{"compound": "Nb₂Co₈NiGa", "space_group": "P3m1", "method": "SevenNet-0 (machine-learned potential)", "average volume per atom [Å³ per atom]": 12.3}
{"compound": "PtN₂O₂", "space_group": "R3̄m", "system": "uniaxial strain ∥ [11̄00]: -1.2%", "method": "rev-vdW-DF2", "average volume per atom [Å³ per atom]": 13.7}
{"compound": "C₁₆H₄Br₄N₄", "space_group": "P1̄", "method": "PET-OMAD-S+D3(BJ) (machine-learned potential)", "remark": "doubtful: it relaxed to a cell whose proportions differ from the given one's by over 8%", "average volume per atom [Å³ per atom]": 12.9}
{"compound": "IF5", "space_group": "Cmc21", "system": "+3% biaxial strain in the (001) plane", "method": "HSE06+D3", "average volume per atom [Å³ per atom]": 17.7, "expt.": "unstrained IF5 (C2/c): volume = 15.91 Å³/atom (diffraction)"}
{"compound": "Al2GeSe", "space_group": "I-42d", "system": "-1.6% biaxial strain in the (001) plane", "method": "SevenNet-0 (machine-learned potential)", "average volume per atom [Å³ per atom]": 23.5}
{"compound": "C₃H₅N₅", "space_group": "P2₁/c", "system": "at 4 GPa", "method": "rVV10", "average volume per atom [Å³ per atom]": 7.5, "expt.": "C3H5N5 (P21/c) at ambient pressure: volume = 9.01 Å³/atom (298 K, diffraction)"}
{"compound": "guanajuatite (Bi₂Se₃)", "method": "PET-OMat-S (machine-learned potential)", "average volume per atom [Å³ per atom]": 30.3, "expt.": "volume = 28.11 Å³/atom (diffraction)"}
{"compound": "Rb₂AgNiF₆", "space_group": "Fm3̄m", "method": "MACE-MPA-0 (machine-learned potential)", "average volume per atom [Å³ per atom]": 16.1}
{"compound": "Mn₃Se₄", "space_group": "Fd3̄m", "method": "PET-OMat-S (machine-learned potential)", "average volume per atom [Å³ per atom]": 22.2}
{"compound": "ZrMo3Se6Te2", "space_group": "P3m1", "method": "r2SCAN+rVV10", "average volume per atom [Å³ per atom]": 22.8}
{"compound": "HgGeBi2", "space_group": "I-42d", "method": "DFT-r2SCAN", "average volume per atom [Å³ per atom]": 35.1}
{"compound": "Rb₄HfSe₄", "space_group": "I4̄2m", "system": "+2.25% isotropic strain within the (001) plane", "method": "DFT-HSE06", "average volume per atom [Å³ per atom]": 52.7}
{"compound": "Sc2CoSiGe", "space_group": "C2/m", "method": "DFT-PBEsol", "average volume per atom [Å³ per atom]": 16.0}
{"compound": "W₂S₃I₂Br₂", "space_group": "P1", "method": "rev-vdW-DF2", "average volume per atom [Å³ per atom]": 29.2}
{"compound": "Cu3AsS3Se", "space_group": "Cm", "method": "DFT-r2SCAN", "average volume per atom [Å³ per atom]": 18.9}
{"compound": "Rb₂KAg₃Sb₂", "space_group": "R3̄m", "system": "-2% isotropic strain within the (101̄0) plane", "method": "PET-OMat-S (machine-learned potential)", "average volume per atom [Å³ per atom]": 34.4}